First-principles data

formula & space group & case & measured & method & mean atomic volume [Å³/atom] \\
\hline
MgCd2Te3 & Cm & Imm2 order & - & PBEsol & 33.7 \\
tetragonal intermetallic Co$_{3}$PtNi$_{2}$ & I4$_{1}$/amd, #141 & (001) plane strained biaxially by +2.4% & - & PET-OMat-S (machine-learned potential) & 11.9 \\
tetragonal yttrium manganese chromium silicide Y$_{2}$Mn$_{3}$CrSi$_{4}$ & P$\bar{4}$m2, #115 & - & - & PBEsol & 15.2 \\
β-W-type InNb$_{3}$ & - & -0.75% axial strain in the [110] direction & unstrained InNb3 (Pm-3n): volume = 18.64 Å³/atom (diffraction) & PET-OMat-S (machine-learned potential) & 19.0 \\
monoclinic C$_{3}$H$_{9}$ISn & P2$_{1}$/m, #11 & at 1.5 gigapascals & - & LDA & 10.6 \\
tetragonal intermetallic Ta$_{2}$Mo$_{3}$ & I4/mmm, #139 & - & - & LDA & 15.9 \\
Sn4SiC5 & R3m & - & - & rev-vdW-DF2 & 16.4 \\
monoclinic intermetallic Ta$_{5}$Al & C2/m, #12 & at 3 gigapascals & - & r2SCAN+SOC & 17.5 \\
rhombohedral tin telluride Sn$_{2}$Te$_{3}$ & R$\bar{3}$m, #166 & (0001) plane strained biaxially by +2.4% & - & r2SCAN+rVV10 & 32.3 \\
orthorhombic Ge$_{2}$N$_{2}$O & Cmc2$_{1}$, #36 & - & volume = 13.68 Å³/atom (diffraction) & PET-OMat-S (machine-learned potential) & 14.2 \\
cubic calcium hydride CaH$_{2}$ & Fm$\bar{3}$m, #225 & - & CaH2 (Pnma): volume = 12.25 Å³/atom (150 K, diffraction) & LAK & 13.3 \\
rhombohedral intermetallic CoAl$_{6}$ & R$\bar{3}$m, #166 & ferromagnetic (0001) sheets with alternating magnetization & - & PBEsol & 14.9 \\